Q: What does RS-DDH give for ilmenite-type lithium metaniobate (R-3) (uniaxial [1-100] strain of +0.75%)?
A: The calculated lowest direct bandgap is 6.159 eV.
As measured, unstrained LiNbO3 (R3c) has a smallest direct gap of 4.12 eV (optical absorption).

Q: What does TPSS give for SrCaNi8Sn4 intermetallic (I422) (ε_biax = +2.4% in the (110) plane)?
A: The DOS within ~0.4 eV of EF is 0.740 states/eV per atom.